Simulation summary

Crystal	Symmetry	Case	Theory	Remark	Result	measured
MgO	-	[111] axis strained uniaxially by +1%	DFT (PBEsol)	-	mean electron mass 0.34 m_e	-
SnTiBa₂O₆	Amm2	[001] axis strained uniaxially by +2%	DFT (PBE)	-	volume 14 Å³/atom	-
Sn₂GeTe₃S₂Se	P3m1	-	PBE+D3(BJ)	-	density of states at the Fermi level 0.480 states/eV per atom	-
WHfO₅	C2	+3.6% biaxial strain parallel to (100)	MACE-MPA-0 (machine-learned potential)	-	volume 13 Å³/atom	-
CaCsH₃	Pm3̄m	biaxially strained by +2% in the (111) plane, cell otherwise fixed	DFT (LDA)	-	static permittivity 10	-
Cd2Hg6S7Se	Cm	-	PET-OMAD-S (machine-learned potential)	-	volume 26 Å³/atom	-
famatinite Cu₃SbS₄	I4̄2m	biaxially strained by +2% in the (001) plane, cell otherwise fixed	PET-OMAD-S (machine-learned potential)	-	energy relative to the unstrained cell 7.318 meV/atom; mean in-plane stress, positive in tension 2.970 GPa	-
Sn₂ZrBa₃O₉	P3̄m1	-	DFT (r2SCAN)	-	energy of formation -2.9 eV/atom	-
VNbWSi₆	P2	[001] axis strained uniaxially by -0.8%	DFT (PBE)	-	lattice constant a 4.667 Å; lattice constant b 6.498 Å; lattice constant c 4.652 Å; density 6.700 g/cm³; mean distance to the nearest neighbour 2.518 Å; shortest distance from Nb to its first shell of neighbours 2.583 Å	-
GaSe	-	two-dimensional structure, +0.75% in-plane biaxial strain	vdW-DF2	-	lowest optical phonon at the zone centre (negative if imaginary) 53.90 cm⁻¹	-
Ru₂TaTi	P4/mmm	[001] axis strained uniaxially by -0.5%	SevenNet-l3i5 (machine-learned potential)	-	volume 15 Å³/atom	-
WS₂	-	two-dimensional structure	HSEsol	-	calculated smallest direct gap 2.279 eV	-
HfMnLa₂O₆	P4/mmm	at 6 GPa	DFT (PBEsol)	-	density of states within about 0.2 eV of the Fermi level 0.366 states/eV per atom; spin polarisation near the Fermi level -50.92 %; largest spin moment on one atom 2.204 μB	-
Sn₂PdAu	P3m1	-	PET-OMat-S (machine-learned potential)	-	elastic constant C44 30.33 GPa; Poisson's ratio (Hill average) 0.413	-
ZrLu₂N₂S₂	P6̄m2	-	DFT (PBE)	doubtful	energy of formation -1.5 eV/atom	-
Hf₈N₅	P4̄m2	-	rSCAN	doubtful: it includes the strain energy of another functional's geometry	energy of formation -1.6 eV/atom	-
InYN₂	R3̄m	-	WC	-	energy of formation -0.9 eV/atom	-
Os₂LiK₂O₆	R3̄	-	DFT (PBE)	-	largest spin moment on one atom 0.373 μB	-
GaNbO4	Cmmm	-	DFT (PBEsol)	-	energy of formation -2.4 eV/atom	-
ZrTiSi4	F222	+2.4% uniaxial strain along [100], other dimensions held	DFT (PBE)	-	density of states within about 0.2 eV of the Fermi level 0.359 states/eV per atom; energy relative to the unstrained cell 7.465 meV/atom; uniaxial stress, positive in tension 6.400 GPa	-
In₄B₄As₃Bi₅	Pmm2	-	PBE+D3	-	calculated band gap 0.0 eV	-
Ni₂PAsS₂	P2₁	+2% biaxial strain parallel to (001)	DFT (PBE)	-	density of states within about 0.4 eV of the Fermi level 0.517 states/eV per atom; energy relative to the unstrained cell 7.932 meV/atom; mean in-plane stress, positive in tension 4.156 GPa	-
ordered Sn₀.₅Si₀.₅O₂	P2	-	SevenNet-l3i5+D3(BJ) (machine-learned potential)	-	shear modulus (Hill average) 14.09 GPa; Young's modulus (Hill average) 35.46 GPa; Poisson's ratio (Hill average) 0.258; longitudinal speed of sound in a polycrystal 3.307 km/s; transverse speed of sound in a polycrystal 1.887 km/s; elastic Debye temperature 254.6 K	-
SnSrO₃	Imma	-	PBEsol+D3(BJ)	-	volume 13 Å³/atom	SnSrO3 (Pnma): volume = 13.07 Å³/atom (diffraction)